Calculated properties

compound; symmetry; case; measured; functional; result
KInBr2; Pnma, #62; gap: G0W0, wavelength: 589, thickness: 500; -; G₀W₀@r2SCAN; calculated band gap by G0W0 to which the spectrum is moved 4.12 eV
Cs3Cd2F7; P21/m, #11; -; -; r2SCAN+rVV10; "density 5.18 g/cm³; energy above competing phases 39 meV/atom; cohesive energy 3.70 eV/atom"
K4BeN2; R-3m, #166; -; -; HSE06 hybrid DFT; volume 21.4 Å³ per atom
Ge2AsTe2; R-3m; -; -; HSE06 hybrid DFT; calculated band gap 0.00 eV
CsZnFeF6; Imma; -; -; r2SCAN+U; net magnetic moment 0.00 μB per atom
CoO2; Pa-3, #205; -; -; r2SCAN+U; calculated band gap 2.55 eV
Mg2RuAg; Fm-3m, #225; -; -; r2SCAN meta-GGA; volume 15.9 Å³ per atom
ThNI; Pmmn, #59; -; -; r2SCAN+rVV10; "density 6.87 g/cm³; energy above competing phases 163 meV/atom; cohesive energy 6.10 eV/atom"
scheelite-type RbIO4; -; -; -; rev-vdW-DF2; formation energy -0.77 eV per atom
CuTaO3; C2/m, #12; -; CuTaO3 (R-3c): band gap 2.23 eV (powder, diffuse reflectance); r2SCANh; calculated band gap 2.60 eV
Y4Th3O12; P1, #1; -; -; r2SCAN meta-GGA; net magnetic moment 0.00 μB per atom
defect chalcopyrite HgIn2Te4; I-4, #82; -; HgIn2Te4 (defect stannite, I-42m): bulk modulus 29.9 GPa (single crystal, 77 K, ultrasonic); r2SCAN+rVV10; bulk modulus 29 GPa
delafossite CuRhO2; R-3m, #166; -; band gap 1.9 eV (3-layer polytype, powder, absorption edge in diffuse reflectance); HSE06 hybrid DFT; calculated band gap 2.27 eV
SrLaVTcO6; P21, #4; -; -; r2SCAN meta-GGA; "largest atomic moment 1.46 μB; magnetisation 0.10 T; lead of parallel spins over the best other order -208.9 meV per magnetic atom"
CaZn2P2; P-3m1, #164; -; -; GGA-PBE; formation energy -0.72 eV per atom
Na2SiSe3; C2/m, #12; -; -; r2SCAN meta-GGA; formation energy -0.97 eV per atom